## MgPt2Zn4 intermetallic (P4_2/mnm), start: r²SCAN
G0W0 from r2SCAN results
G0W0 electron lifetime at 2 eV: 11.7 fs
electron λ_inel (2 eV, G₀W₀): 8.8 nm
G0W0 hole lifetime at 2 eV: 11.1 fs
G0W0 hole inelastic mean free path at 2 eV: 3.4 nm
electron λ_inel (5 eV, G₀W₀): 2.29 nm

## Ca3YZn4 intermetallic (P4/mmm)
r2SCAN, quasi-harmonic to first order results
mean linear thermal expansion coefficient at 300 K from r2SCAN: 17.7 ×10⁻⁶ K⁻¹
linear thermal expansivity α averaged from 300 K to 1000 K using the r2SCAN meta-GGA: 18.3 ×10⁻⁶ K⁻¹
r2SCAN-calculated mean Grüneisen constant at 300 K: 1.28
(∂P/∂T)_V at 300 K (r2SCAN): 2.18 MPa/K

## α2-trititanium aluminide
PBEsol results
net spin moment: 0.00 μ_B/atom

## hexagonal BaTiS3 (P63/mmc)
r2SCAN+rVV10 results
signed spin polarisation of the current (majority +, minority −): 0.00 %
rms Fermi velocity: 2.20 10⁵ m/s
lowest intraband plasma frequency over all polarization directions: 0.53 eV
ρ × λ: 370.5 10⁻¹⁶ Ω m²
ρ0λ along the optimal transport axis: 338.1 10⁻¹⁶ Ω m²
(ρλ)_max (worst axis): 389.2 10⁻¹⁶ Ω m²

## ZrOTe (P4/nmm)
AMSET without the carriers' screening of phonons (r2SCAN's bands fitted to HSE06's, with spin-orbit coupling) results
fraction of hole scattering due to polar phonons in the pure crystal at 600 K: 89 %
best-to-worst-axis S²σ ratio at 600 K from AMSET, at the hole concentration that maximises the best-axis S²σ: 2.4
peak thermoelectric power factor (PF) for holes along the most favorable axis calculated with AMSET at 600 K: 23.1 μW/(cm K²)
AMSET-predicted p-type electrical conductivity at a carrier density of 10¹⁹ cm⁻³ and T = 600 K: 43 S/cm
AMSET carrier mobility at a p-type doping level of 10¹⁹ cm⁻³ and T = 600 K: 27 cm²/(V s)

## Ca7Ge3N2 (C2/m), temperature: 300
Boltzmann equation in r2SCAN results
remark: without scattering by electrons; metallic, and in good metals electrons carry most of the heat; the lattice part leaves out scattering by electrons, so may be too high
average lattice thermal conductivity at 300 K (r2SCAN): 1.61 W/mK
r2SCAN BTE phonon thermal conductivity κph in the direction of poorest heat conduction at 300 K: 1.26 W/mK
κph anisotropy ratio (max/min, 300 K, r2SCAN-BTE): 1.47

## GeF2 (P212121)
r²SCAN results
density: 3.75 g cm⁻³
decomposition energy (negative if stable): 12 meV/atom
E_coh: 4.05 eV atom⁻¹
experiment: density = 3.64 g/cm³ (orthorhombic, 298 K), cohesive energy = 4.19 eV per atom (heats of formation)

## NaNbS2 (sodium niobium sulfide) (P6_3/mmc)
r²SCAN results
net spin moment: 0.00 μ_B/atom

## cadmium orthogermanate (Cd2GeO4) (R-3)
r²SCAN results
density: 5.76 g cm⁻³
decomposition energy (negative if stable): 63 meV/atom
E_coh: 3.99 eV atom⁻¹
experiment: Cd2GeO4 (olivine, Pnma): density = 6.4 g/cm³ (direct density measurement)

## AgMg2GaTe4 (I-4)
r²SCAN results
mean atomic volume: 32.2 Å³ per atom

## Ga4GeSb2Se (I-42m)
r²SCAN results
formation enthalpy: -0.27 eV atom⁻¹

## Au3Cd5 (I4/mcm)
r²SCAN results
mean atomic volume: 19.8 Å³ per atom
experiment: volume = 19.25 Å³/atom (diffraction)

## Na5Pd2Tl5 intermetallic (C2/m), (312) surface plane
r²SCAN results
surface energy γ: 0.23 J m⁻²

## Ba3ZnNb2O9 (P-3m1)
DD-r2SCANH with spin-orbit coupling results
smallest vertical gap relative to the band gap Eg, both from DD-r2SCANH: 0.23 eV

## Ta2Ge (tantalum germanide) (I4/mcm)
r2SCAN+rVV10 results
shear modulus μ: 101 GPa
elastic modulus: 262 GPa

## Ca2BiF (calcium bismuth fluoride) (P2_1/c)
HSE06 results
net spin moment: 0.00 μ_B/atom

## cubic gadolinium oxide
r²SCAN results
four-phonon contribution to the total scattering rate of heat-carrying phonons at 300 K (BTE, r2SCAN): 3.0 %

## Sr4Rh3C5 (strontium rhodium carbide) (C2/m)
PBEsol results
formation enthalpy: -0.13 eV atom⁻¹

## Cr2TiS4 (chromium titanium sulfide) (C2/m)
r²SCAN results
remark: the magnetic order is undecided
net spin moment: 1.14 μ_B/atom

## Mg6GaGe2 (magnesium gallium germanide) (Immm)
r2SCAN+rVV10, from the Fermi surface results
average plasma frequency ωp: 3.31 eV

## BaAgO2 (P4/mmm)
r2SCAN, from the optical spectrum results
free-carrier plasma frequency ωp: 4.29 eV

## Na2Sn(BO3)2 (R-3)
a photodiode's simulation (drift-diffusion, with HSE06's gap and AMSET on r2SCAN's bands) results
remark: for evenly absorbed light, since the calculation absorbs none
PD bandwidth: 0.445 GHz
saturation photocurrent per unit area: 130.0 A/cm²

## Y3U2O10 (yttrium uranium oxide) (C2/m)
r²SCAN results
density: 7.95 g cm⁻³
decomposition energy (negative if stable): 2 meV/atom
E_coh: 7.20 eV atom⁻¹

## Zn2SiSe4 (I-42m)
Boltzmann equation in r2SCAN results
off-diagonal share of the lattice thermal conductivity at 300 K from r2SCAN Boltzmann transport: 1.00 %
κph anisotropy ratio (max/min, 300 K, r2SCAN-BTE): 1.54
r2SCAN BTE phonon thermal conductivity κph in the direction of poorest heat conduction at 300 K: 6.39 W/mK
mean relative phonon linewidth at 300 K (BTE, r2SCAN): 1.04 %
average lattice thermal conductivity at 300 K (r2SCAN): 7.53 W/mK